Q: What does DFT (PBE) give for Ga₂AlSbAs₂ (space group P3m1, no. 156)?
A: The density is 4.686 g/cm³, the mean distance to the nearest neighbour is 2.517 Å, the lattice constant a is 4.183 Å, the lattice constant c is 10.24 Å and the mean distance from the Sb site to its 4 nearest neighbours is 2.635 Å.

Task: estimate the PBE0@PBE result for In₂GaAlAs₃P (space group Cm, no. 8) ((001) in-plane biaxial strain of +2.4%).
Answer: theoretical smallest direct gap 1.619 eV

Q: What does PET-OMat-S (machine-learned potential) give for AuCo₄Al₅ (space group Cm, no. 8)?
A: The shear modulus (Hill average) is 58.12 GPa, the Young's modulus (Hill average) is 153.4 GPa, the Poisson's ratio (Hill average) is 0.320, the longitudinal speed of sound in a polycrystal is 5.640 km/s, the transverse speed of sound in a polycrystal is 2.904 km/s and the elastic Debye temperature is 404.8 K.

Task: estimate the MEAM (force field) result for Co₂Cu (space group P3̄m1, no. 164).
Answer: volume 11 Å³/atom

Q: What does GFN1-xTB (tight binding) give for B₆N₅P (space group P6̄m2, no. 187)?
A: The lowest optical phonon at the zone centre (negative if imaginary) is -875.6 cm⁻¹.

Task: estimate the GW (G₀W₀@PBE) result for SrMg₂As₂ (space group P3̄m1, no. 164).
Answer: theoretical band gap 2.1 eV

Q: What does DFT (PBEsol) give for rock-salt RbBr (space group Fm-3m)?
A: The mean electron mass is 0.36 m_e.

Q: What does DFT (PBEsol) give for ordered Hg₀.₂₅Zn₀.₇₅S (space group Cm, no. 8)?
A: The volume is 21 Å³/atom.

Task: estimate the r2SCAN+D4 result for wurtzite InP (space group P63mc) (+2% uniaxial strain along [0001], other dimensions held) (remark: doubtful).
Answer: mean electronic relative permittivity 9.492
As measured, unstrained InP (zincblende, F-43m) has an electronic permittivity of 9.61 (from oscillator fit, infrared reflectance).

Task: estimate the DFT (PBEsol) result for Al3P2As (space group P3m1).
Answer: lattice constant a 3.917 Å, lattice constant c 9.597 Å, density 2.836 g/cm³, mean distance to the nearest neighbour 2.382 Å, shortest distance from P to its first shell of neighbours 2.369 Å and longest distance from P to its first shell of neighbours 2.387 Å

Q: What does DFT (PBE) give for a sheet of WMoS4 (+4% biaxial strain in its plane)?
A: The mean distance to the nearest neighbour is 2.442 Å, the height between the outermost atoms is 3.053 Å, the shortest distance from W to its first shell of neighbours is 2.436 Å and the longest distance from W to its first shell of neighbours is 2.447 Å.

Q: What does GLLB-SC give for In2GaAl3P2N4 (space group P1) (+2.4% biaxial strain in the (001) plane)?
A: The theoretical band gap is 2.2 eV.

Task: estimate the MACE-MPA-0 (machine-learned potential) result for NbWFe₂Ga₄Ge₄ (space group I4̄2m, no. 121) (remark: not the ground state).
Answer: lowest optical phonon at the zone centre (negative if imaginary) -40.14 cm⁻¹

Q: What does SevenNet-0 (machine-learned potential) give for alpha-LiAlO₂ ((0001) in-plane biaxial strain of +2%)?
A: The energy relative to the unstrained cell is 8.327 meV/atom and the mean in-plane stress, positive in tension is 7.707 GPa.

Q: What does DFT (PBEsol) give for bcc Sn (space group Im3̄m, no. 229)?
A: The density is 7.538 g/cm³, the mean distance to the nearest neighbour is 3.239 Å, the lattice constant a is 3.740 Å and the mean distance from the Sn site to its 8 nearest neighbours is 3.239 Å.
In experiments on Sn (β (white), I41/amd), the density is 7.31 g/cm³ (293 K).

Task: estimate the DFT (PBE) result for a nanosheet of AlN.
Answer: lowest optical phonon at the zone centre (negative if imaginary) 412.6 cm⁻¹

Task: estimate the PBEsol+D3 result for a nanosheet of SnS₂.
Answer: ionization energy 6.7 eV

Task: estimate the LAK result for Sn₂FeTaO₆ (space group P4/mmm, no. 123) (remark: not the ground state).
Answer: density of states within about 0.2 eV of the Fermi level 0.029 states/eV per atom, spin polarisation near the Fermi level -20.48 % and largest spin moment on one atom 4.193 μB

Task: estimate the PET-OMat-S+D3(BJ) (machine-learned potential) result for NbCoSn half-Heusler ((001) in-plane biaxial strain of +1.5%).
Answer: volume 18 Å³/atom
Experimentally, unstrained NbCoSn (F-43m) has a volume of 17.57 Å³/atom (diffraction).

Q: What does DFT (PBEsol) give for ScYO₃ (space group R3c, no. 161) (uniaxial [0001] strain of -0.75%)?
A: The energy relative to the unstrained cell is 0.369 meV/atom and the uniaxial stress, positive in tension is -1.104 GPa.

Task: estimate the DFT (PBEsol) result for Ru₄Co₃ (space group R3̄m, no. 166).
Answer: lattice constant a 2.598 Å, lattice constant c 43.63 Å, density 11.35 g/cm³ and mean distance to the nearest neighbour 2.548 Å

Q: What does HSE06 hybrid DFT give for Mn₂PCl (space group P6̄m2, no. 187) (at the lattice parameters of Mn₂AsCl)?
A: The net moment is 0.0 μB/atom.

Task: estimate the SevenNet-0 (machine-learned potential) result for Zr₃Cu₄Si₂ (space group P6̄2m, no. 189).
Answer: energy of formation -0.5 eV/atom

Task: estimate the DFT-LDA result for TlGaSeTe (space group P6̄m2, no. 187) (remark: without LO-TO splitting).
Answer: top optical phonon 284 cm-1

Task: estimate the HSE06 hybrid DFT result for La₂RuAlO₆ (space group P4/mmm, no. 123) (remark: doubtful).
Answer: largest spin moment on one atom 0.761 μB

Task: estimate the HSE06 hybrid DFT result for a sheet of V2Cl3Br3.
Answer: net moment 0.5 μB/atom

Q: What does r2SCAN meta-GGA give for SiO2 (space group C2221) (-1.5% biaxial strain in the (100) plane)?
A: The energy relative to the unstrained cell is 2.652 meV/atom and the mean in-plane stress, positive in tension is -1.442 GPa.

Q: What does DFT (PBE) give for ordered Hf₀.₅Ti₀.₅N (space group P4/mmm, no. 123) ((001)-plane biaxial strain: +3%, cell clamped out of plane)?
A: The density of states within about 0.2 eV of the Fermi level is 0.434 states/eV per atom and the mean Fermi velocity is 7.023 10⁵ m/s.

Q: What does PET-OMAD-S+D3(BJ) (machine-learned potential) give for Cd6S2Se3Te (space group P3m1)?
A: The volume is 27 Å³/atom.

Task: estimate the DFT (PBEsol) result for A15 Nb₃Ga.
Answer: density of states within about 0.2 eV of the Fermi level 1.442 states/eV per atom

Task: estimate the DFT (PBEsol) result for CuCd₄P₃ (space group P6̄m2, no. 187) (at a pressure of 1 GPa).
Answer: lattice constant a 4.579 Å, lattice constant c 8.546 Å, density 6.486 g/cm³, mean distance to the nearest neighbour 2.590 Å and mean distance from the P site to its 8 nearest neighbours 2.727 Å

Task: estimate the PBE+D3(BJ) result for HfS2 (space group I-42d).
Answer: theoretical smallest direct gap 2.272 eV